First-principles data

ZrTi2Pt3Si3 (P3m1) by DFT-HSE06 -> volume 17 Å³/atom
SrSnO3 (#74) by vdW-DF-cx -> volume 14 Å³/atom; vs lab value: SrSnO3 (Pnma): volume 13.13 Å³/atom (diffraction)
WCr2 (#227) by r²SCAN+rVV10 -> volume 13 Å³/atom
Rh5Sn (#65) by r²SCAN+rVV10 -> volume 14 Å³/atom